DFT results

When SnHfO4 in I41/amd is calculated with r²SCAN, the volume is 12.9 Å³ per atom.

When stishovite (silica) is calculated with GW (G0W0@PBE), the calculated band gap is 8.24 eV. In experiments on it, the optical gap is 8.75 eV (single crystal, 290 K, optical absorption threshold).